1. Fe5Ga (Cmmm): PBEsol+SOC net spin moment 1.91 μ_B/atom
2. LaNiO4 (P-1), +2% uniaxial strain along [001]: TASK net spin moment 0.17 μ_B/atom
3. MoS2Se2V (P3m1), P = 3 GPa: LDA net spin moment 0.05 μ_B/atom
4. AlMoPd6 (P4/mmm): r2SCAN net spin moment 0.15 μ_B/atom
5. NiRe2O8 (P-3m1): RS-DDH net spin moment 0.18 μ_B/atom
6. Co2SrZr (P4/mmm): PBEsol+SOC net spin moment 0.23 μ_B/atom
7. CoY (Cmcm), lattice fixed to that of YGe: mBEEF net spin moment 0.41 μ_B/atom; vs lab value: CoY (amorphous): saturation moment per atom = 0.3 μB (film, 4.2 K)
8. MoTe4V (P-6m2), -3% uniaxial strain parallel to [1-100]: LDA net spin moment 0.15 μ_B/atom
9. antiperovskite Mn3ZnN (Pm-3m): r2SCAN (remark: doubtful: two programs disagree under PBEsol) net spin moment 2.04 μ_B/atom
10. F3IMn2 (Cm): LDA (remark: not the ground state) net spin moment 1.67 μ_B/atom
11. SmBi2O4Cl (P4/mmm): HSEsol net spin moment 0.62 μ_B/atom
12. Cu3Au-type InNi3: HSE06 net spin moment 0.37 μ_B/atom
13. CuGd3O6 (P-1): M06-2X net spin moment 2.10 μ_B/atom
14. C5TiW4 (P-6m2): HSEsol net spin moment 0.06 μ_B/atom
15. kesterite-type copper manganese tin sulfide, lattice fixed to that of Cu2MgSnS4: PBEsol net spin moment 0.62 μ_B/atom; vs lab value: unstrained Cu2MnSnS4 (I-42m): saturation moment per atom = 0.5875 μB (in a saturating field, 1.4 K, vibrating-sample magnetometry)
16. rutile chromium dioxide: HSE12s (remark: not the ground state) net spin moment 0.00 μ_B/atom; vs lab value: saturation moment per atom = 0.667 μB (rutile)
17. Ca4FeMnN4 (Cm): SOGGA (remark: not the ground state) net spin moment 0.29 μ_B/atom
18. IrAsO4 (I41md): BLYP+U net spin moment 0.04 μ_B/atom
19. Au8Mo (I4/mmm): OFR2 net spin moment 0.36 μ_B/atom
20. CoCuPd8 (Cmmm), P = 6 GPa: PBEsol net spin moment 0.38 μ_B/atom
21. Cr2InN3Y6 (C2/m): HSE06 (remark: not the ground state) net spin moment 0.68 μ_B/atom
22. Cu3FeIn2S6 (C2): HSE06 (remark: not the ground state) net spin moment 0.42 μ_B/atom
23. CoMg3Ni2Pt6 (C2/m): PBEsol+SOC (remark: doubtful) net spin moment 0.29 μ_B/atom
24. half-Heusler CoMnTe, +1.5% uniaxial strain parallel to [111]: TPSS net spin moment 1.33 μ_B/atom
25. MnPbSc (P6_3/mmc): r2SCAN net spin moment 1.07 μ_B/atom
26. AlCo4Ti3 (Im-3m): WC net spin moment 0.31 μ_B/atom
27. Ag2CoNi3 (P2/m), lattice fixed to that of CoNi3Cu2: r2SCAN net spin moment 0.57 μ_B/atom
28. IrMnTe4 (P2/m): vdW-DF-cx net spin moment 0.50 μ_B/atom
29. Cu2InRh3 (P4/mmm), lattice fixed to that of Rh3Zn2In: r2SCAN net spin moment 0.30 μ_B/atom
30. tetragonal GaMn3: r2SCAN+rVV10 net spin moment 0.50 μ_B/atom; vs lab value: saturation moment per atom = 0.26 μB (D022)
31. B2 MnPd (Pm-3m), biaxially strained by +2.4% in the (001) plane, cell otherwise fixed: HSE06 (remark: not the ground state) net spin moment 2.39 μ_B/atom
32. IrNi2 (P-6m2): LDA net spin moment 0.25 μ_B/atom